First-principles data

crystal, space group, case, functional, remark, result, observed
Ni3Pd, Pm-3m, on the lattice of PdPt3, PET-OMat-S (machine-learned potential), -, incompressibility 25 GPa, -
half-Heusler TaFeSb, F-43m, -, PBE, -, formation energy from the elements -0.28 eV/atom, -
monoclinic Hf4CN3, "C2/m, No. 12", -, PBE, -, density of states within about 0.2 eV of the Fermi energy 0.270 states/eV per atom, -
tetragonal Hf3SnO8, "P4/mmm, No. 123", -, PBE, -, formation energy from the elements -2.94 eV/atom, -
trigonal PbVGe2, "P3m1, No. 156", -, r2SCAN, -, density of states within about 0.4 eV of the Fermi energy 0.638 states/eV per atom; degree of spin polarisation around EF 35.60 %; maximum local spin moment 2.463 μ_B, -
hexagonal ordered ScIn0.5Ga0.5O3, "P-6m2, No. 187", -, PBE, -, CBM effective mass 0.38 m₀, -
WMo3S6Te2, Imm2, -3% biaxial strain in the (010) plane, PET-OMAD-S+D3(BJ) (machine-learned potential), -, E(ε) − E(0) 25.53 meV atom⁻¹; mean in-plane stress σ∥ (positive = tensile) -7.960 GPa, -
hexagonal MnFe3, "P-6m2, No. 187", -, PBEsol, -, mean atomic volume 9.9 Å³/atom, -
trigonal GeBiSb3Se7, "P3m1, No. 156", -, LDA, -, formation energy from the elements -0.28 eV/atom, -
orthorhombic ordered Ta0.25Nb0.75As0.5P0.5, "Pmm2, No. 25", -, PBEsol, -, mean atomic volume 16.3 Å³/atom, -
thortveitite-type Cd2As2O7, -, +1.5% biaxial strain in the (001) plane, PBE, doubtful: the differences between the cells may be largely numerical noise or rounding, harmonic mean of the directional hole effective masses 1.742 m₀, -
In2AlSb3, P3m1, +1% uniaxial strain along [11-20], LDA, -, mean ε_trans -0.279 %, -
Tl3AsSe3, R3m, -, r2SCAN, -, CBM effective mass 0.35 m₀, -
monoclinic HfSi3O8, "C2/m, No. 12", +2.25% shear strain between [010] and [100], HSE06@PBE, -, calculated electronic band gap 5.51 eV, -
AgSn2, Fm-3m, on the lattice of IrSn2, MS2, doubtful, density of states within about 0.2 eV of the Fermi energy 0.435 states/eV per atom; mean Fermi velocity ⟨vF⟩ 11.52 10⁵ m/s, -
cubic Fe, "Im-3m, No. 229", -, LDA, -, mean atomic volume 10.4 Å³/atom, "volume = 11.77 Å³/atom (300 K, diffraction)"
hexagonal Zr3Si3N8, "P-6, No. 174", -, LDA, doubtful, harmonic mean of the directional hole effective masses 1.446 m₀, -
orthorhombic Ta3TiSi8, "C222, No. 21", +1.2% uniaxial strain along [010], r2SCAN, -, largest Si–ligand distance in the first coordination shell 3.241 Å; mean ε_trans -0.403 %, -
orthorhombic Bi, "Pmma, No. 51", started as P2/m, PET-MAD-S 1.6 (machine-learned potential), -, relative energy E_rel (reference: Pmma structure) 0.000 meV atom⁻¹, -
tetragonal GaP, "I4mm, No. 107", at 1.5 GPa, rVV10, -, calculated electronic band gap 0.00 eV, GaP (F-43m) at ambient pressure: band gap = 2.2 eV
MnFe2, C2/m, -, PBEsol, -, a-axis length 7.751 Å; lattice constant b 3.457 Å; cell parameter along the c axis 2.462 Å; density ρ 8.787 g cm⁻³; average nearest-neighbour interatomic distance 2.428 Å; angle β between the conventional lattice vectors a and c 107.3 °, -
InSbSeTe2, -, "sheet, on the lattice of BiSbSeTe2", HSE06, -, calculated electronic band gap 1.11 eV, -
monoclinic AlBNP, "Cm, No. 8", +0.5% uniaxial strain along [001], PBEsol, -, density of states within about 0.2 eV of the Fermi energy 0.129 states/eV per atom; E(ε) − E(0) 0.183 meV atom⁻¹; stress along the uniaxial loading direction (positive for tension) 1.088 GPa, -
Ti2CN, R-3m, +1.6% uniaxial strain along [0001], PBEsol, -, a-axis length 2.996 Å; cell parameter along the c axis 29.93 Å; density ρ 5.215 g cm⁻³; average nearest-neighbour interatomic distance 2.120 Å; minimum distance from Ti to its nearest neighbors 2.115 Å; largest Ti–ligand distance in the first coordination shell 2.150 Å, -
CaS2, I4/mmm, -, TPSS, -, harmonic mean of the directional hole effective masses 0.774 m₀, -
orthorhombic Nb2O5, "Pmmn, No. 59", -2% uniaxial strain along [001], CHGNet 0.3.0 (machine-learned potential), -, minimum optical phonon frequency ω_min at the Γ point (imaginary modes negative) 14.64 cm-1, -
orthorhombic FeNbO4, "Cmmm, No. 65", -2% biaxial strain in the (001) plane, CHGNet 0.3.0 (machine-learned potential), not the ground state, mean atomic volume 11.2 Å³/atom, unstrained FeNbO4 (P2/c): volume = 10.82 Å³/atom (diffraction)
rhombohedral Sn2Si3CGe4, "R3m, No. 160", at 2 GPa, PBEsol, -, mean atomic volume 21.1 Å³/atom, -
tetragonal ordered Cd0.4Mg0.6O, "I-4m2, No. 119", -, PBE, doubtful: it includes the strain energy of another functional's geometry, formation energy from the elements -1.93 eV/atom, -
orthorhombic PdCo3, "Cmmm, No. 65", -, PBE, "doubtful: the average over energy may be far from the value at the Fermi level itself, and can even change the other way", density of states within about 0.2 eV of the Fermi energy 1.240 states/eV per atom, -
MgZn2S3, Imm2, -, LDA, -, static relative permittivity 8.0, -
trigonal ordered Cd0.25Zn0.75Te, "P3m1, No. 156", -2.4% biaxial strain in the (0001) plane, r2SCAN, -, "calculated direct gap Eg,dir 1.466 eV", -